First-principles data

With LDA, we obtain for neutral antisite bismuth on the sodium sublattice in Ti2BiNaO6 (R3, rhombohedral) (40-atom cell) a max. atomic spin moment ms of 0.000 Bohr magnetons.

With TASK, we obtain for a neutral chlorine vacancy in BiMnCsCl6 (P312, trigonal) (27-atom cell) a max. atomic spin moment ms of 4.635 Bohr magnetons.

Calculations on scandium replacing barium (6-fold site) in Ba3P2O8 (R-3m, rhombohedral) (8.33% Sc) with vdW-DF2 (remark: doubtful: the cells may differ in a second way, such as a distortion that only some of them made, so their differences needn't come from the stated change) yield a max. atomic spin moment ms of 0.793 Bohr magnetons.

With optB86b-vdW, we obtain for NiTl2OsO6 (Fm-3m) (remark: not the ground state; doubtful: the moment doesn't fit the electron count, so bands are partly filled on this k-mesh) a max. atomic spin moment ms of 1.591 Bohr magnetons.

Calculations on selenium replacing iodine (next to 1 Bi, 4 I, 4 O and 4 Y) in a sheet of BiYO2I2 (1 in 8) with r²SCAN (remark: doubtful) yield a max. atomic spin moment ms of 0.710 Bohr magnetons.

Calculations on VPd3Te8 (C2/m) with HISS (remark: not the ground state) yield a max. atomic spin moment ms of 2.589 Bohr magnetons.

With LDA, we obtain for a 2D sheet of CrSCl (P3m1, trigonal) (2 layers) a max. atomic spin moment ms of 2.713 Bohr magnetons, a MAE (positive for easy axis) of 0.026 meV atom⁻¹, a magnetocrystalline anisotropy energy per unit film area (positive for an easy axis) of 0.256 mJ/m² and an orbital moment m_orb of the most strongly magnetic element of -0.014 Bohr magnetons.

With revM06, we obtain for a neutral interstitial hydrogen atom in BeRbF3 (P212121, orthorhombic) (40-atom cell) (remark: doubtful: differences from other cells or methods may come from unequal k-meshes, smearings or other settings) a max. atomic spin moment ms of 0.380 Bohr magnetons.

Calculations on CuKCs2F6 double perovskite with r²SCAN yield a max. atomic spin moment ms of 1.227 Bohr magnetons.

With HSEsol, we obtain for the (001) surface of Cs4RuO4 (I4/m) (5.9 Å film) (remark: not the ground state) a max. atomic spin moment ms of 1.168 Bohr magnetons.

Calculations on a CoNaF3(100) slab (Pnma, orthorhombic) (11.2 Å film) with HISS (remark: not the ground state) yield a max. atomic spin moment ms of 2.746 Bohr magnetons.

With PBEsol+U, we obtain for trirutile-type Ta2NiO6 a max. atomic spin moment ms of 1.800 Bohr magnetons. Experimentally, it has an ordered moment of 1.93 μB (for Ni, at 2 K, by neutron diffraction, on a powder).